First-principles data

Q: What does GFN1-xTB (tight binding) give for Sn3Si5 (I-42m)?
A: The lowest optical phonon frequency at Γ (imaginary shown as negative) is 32.66 cm-1.

Task: estimate the PET-MAD-S 1.6 (machine-learned potential) result for Rh2Cu3 (R-3m) (+1.5% biaxial strain in the (0001) plane).
Answer: lowest optical phonon frequency at Γ (imaginary shown as negative) 75.85 cm-1

Task: estimate the PET-MAD-S 1.6 (machine-learned potential) result for BiSnCu (P63mc) (at 2 GPa).
Answer: lowest optical phonon frequency at Γ (imaginary shown as negative) 38.65 cm-1

Task: estimate the hybrid DFT (HSE06) result for NiPt (R-3m).
Answer: lowest optical phonon frequency at Γ (imaginary shown as negative) 134.6 cm-1

Q: What does hybrid DFT (HSE06) give for SnBa3O (Pm-3m) (on the lattice of Sr3SnO)?
A: The lowest optical phonon frequency at Γ (imaginary shown as negative) is 31.74 cm-1.

Task: estimate the DFT (r2SCAN) result for alpha-cristobalite germanium(IV) oxide (P41212) (+2.25% uniaxial strain along [100]).
Answer: lowest optical phonon frequency at Γ (imaginary shown as negative) 69.49 cm-1, ⟨ε∞⟩ 2.748 and polarization-averaged long-wavelength refractive index 1.658
Measurements on unstrained GeO2 (P42/mnm) find an electronic permittivity of 4.1 (in the basal plane). Measurements on unstrained GeO2 (amorphous) find a refractive index of 1.607 (at 589 nm).

Task: estimate the DFT-PBEsol result for ordered CsCl0.2I0.8 (Immm) (on the lattice of Rb5ClI4).
Answer: lowest optical phonon frequency at Γ (imaginary shown as negative) 10.91 cm-1, ⟨ε∞⟩ 3.108 and polarization-averaged long-wavelength refractive index 1.763

Q: What does DFT (r2SCAN) give for LuNi4Au (F-43m)?
A: The lowest optical phonon frequency at Γ (imaginary shown as negative) is 109.5 cm-1.

Q: What does LDA+SOC give for ordered Mg0.5Hg0.5S (P3m1)?
A: The lowest optical phonon frequency at Γ (imaginary shown as negative) is 24.13 cm-1.

Task: estimate the DFT (r2SCAN) result for ordered Ge0.25Si0.75 (P3m1).
Answer: lowest optical phonon frequency at Γ (imaginary shown as negative) 94.08 cm-1, orientation-averaged phonon thermal conductivity at room temperature 79.13 W/m-K, κL perpendicular to c at room temperature 89.31 W/m-K and average κL at room temperature (isotopically pure) 90.13 W/m-K
When Ge0.25Si0.75 (alloy, amorphous) is measured, the thermal conductivity is 0.76 W/(m K) (film, differential 3-omega).

Task: estimate the DFT (r2SCAN) result for GaHg2CuTe4 (Cm) (on the lattice of CuHg2InTe4).
Answer: lowest optical phonon frequency at Γ (imaginary shown as negative) 21.69 cm-1

Task: estimate the DFT-PBEsol result for MnIrRhSn (Pmmm) (remark: not the ground state).
Answer: lowest optical phonon frequency at Γ (imaginary shown as negative) 111.7 cm-1

Task: estimate the PET-OMat-S (machine-learned potential) result for ordered In0.75Ga0.25P0.25Sb0.75 (R3m) (at 0.5 GPa).
Answer: lowest optical phonon frequency at Γ (imaginary shown as negative) 23.90 cm-1

Q: What does DFT-PBEsol give for ordered Hf0.5Zr0.5O2 (Cmmm) (+0.5% biaxial strain in the (100) plane)?
A: The lowest optical phonon frequency at Γ (imaginary shown as negative) is 108.6 cm-1, the orientation-averaged phonon thermal conductivity at room temperature is 17.32 W/m-K and the average κL at room temperature (isotopically pure) is 17.47 W/m-K.

Q: What does DFT-PBEsol give for AlSiP (P3m1)?
A: The lowest optical phonon frequency at Γ (imaginary shown as negative) is 89.74 cm-1, the orientation-averaged phonon thermal conductivity at room temperature is 71.89 W/m-K, the κL perpendicular to c at room temperature is 74.84 W/m-K, the lattice thermal conductivity parallel to c (300 K) is 66.00 W/m-K and the average κL at room temperature (isotopically pure) is 72.69 W/m-K.

Q: What does hybrid DFT (HSE06) give for CoAgTe4 (P2/m) (at 1 GPa)?
A: The lowest optical phonon frequency at Γ (imaginary shown as negative) is 62.03 cm-1.

Q: What does DFT-PBEsol give for Bi3Pb6IBr2 (C2/m)?
A: The lowest optical phonon frequency at Γ (imaginary shown as negative) is 17.79 cm-1.

Q: What does SevenNet-l3i5 (machine-learned potential) give for Ru2Lu (Fd-3m)?
A: The lowest optical phonon frequency at Γ (imaginary shown as negative) is 78.38 cm-1.

Task: estimate the DFT (r2SCAN) result for famatinite-type In0.75Ga0.25As (I-42m).
Answer: lowest optical phonon frequency at Γ (imaginary shown as negative) 58.32 cm-1, orientation-averaged phonon thermal conductivity at room temperature 16.96 W/m-K, κL perpendicular to c at room temperature 17.29 W/m-K, lattice thermal conductivity parallel to c (300 K) 16.30 W/m-K and average κL at room temperature (isotopically pure) 17.00 W/m-K
Experiment gives In0.75Ga0.25As (alloy, F-43m) a thermal conductivity of 8 W/(m K) (polycrystal, 300 K).

Task: estimate the DFT (r2SCAN) result for IrNaK2H6 (Fm-3m) (+1.6% biaxial strain in the (110) plane, other dimensions held).
Answer: lowest optical phonon frequency at Γ (imaginary shown as negative) 114.7 cm-1, ⟨ε∞⟩ 3.197 and polarization-averaged long-wavelength refractive index 1.788

Task: estimate the DFT-PBEsol result for SnAuBa (P63/mmc) (+0.75% biaxial strain in the (11-20) plane).
Answer: lowest optical phonon frequency at Γ (imaginary shown as negative) 37.59 cm-1

Task: estimate the DFT (r2SCAN) result for TaGe2 (P6222) (+1.5% shear strain between [0001] and [1-100]).
Answer: lowest optical phonon frequency at Γ (imaginary shown as negative) 73.36 cm-1

Q: What does MACE-MPA-0+D3(BJ) (machine-learned potential) give for InSiTe3 (P-31m) (+1.6% biaxial strain in the (0001) plane)?
A: The lowest optical phonon frequency at Γ (imaginary shown as negative) is 32.14 cm-1.

Q: What does DFT-PBEsol give for TaMoCN (R3m)?
A: The lowest optical phonon frequency at Γ (imaginary shown as negative) is 147.3 cm-1.

Task: estimate the DFT-PBEsol result for LaCu2Ga3 (P6/mmm) (-0.8% biaxial strain in the (10-10) plane).
Answer: lowest optical phonon frequency at Γ (imaginary shown as negative) 79.30 cm-1

Task: estimate the DFT (r2SCAN) result for GaCuNiLa (R3m) (-1.5% uniaxial strain along [1-100]).
Answer: lowest optical phonon frequency at Γ (imaginary shown as negative) 81.13 cm-1

Q: What does DFT-PBEsol give for LuAsSSe3 (P1)?
A: The lowest optical phonon frequency at Γ (imaginary shown as negative) is 55.44 cm-1.

Task: estimate the DFT-PBEsol result for Cu3Au-type Ir3Nb (+3% uniaxial strain along [111]).
Answer: lowest optical phonon frequency at Γ (imaginary shown as negative) 116.5 cm-1

Q: What does MACE-MPA-0 (machine-learned potential) give for Zr2NiAl8 (P4/mmm)?
A: The lowest optical phonon frequency at Γ (imaginary shown as negative) is 111.9 cm-1.

Task: estimate the hybrid DFT (HSE06) result for AuTiSc2C (P4/mmm) (at 4 GPa).
Answer: lowest optical phonon frequency at Γ (imaginary shown as negative) 100.7 cm-1

Q: What does DFT (r2SCAN) give for SrH2SnO2BrCl (Cm)?
A: The lowest optical phonon frequency at Γ (imaginary shown as negative) is 58.36 cm-1, the ⟨ε∞⟩ is 3.620 and the polarization-averaged long-wavelength refractive index is 1.903.

Task: estimate the DFT-PBEsol result for AlMo (Fd-3m).
Answer: lowest optical phonon frequency at Γ (imaginary shown as negative) 191.2 cm-1 and mean free path le of conduction electrons at room temperature 11.48 nm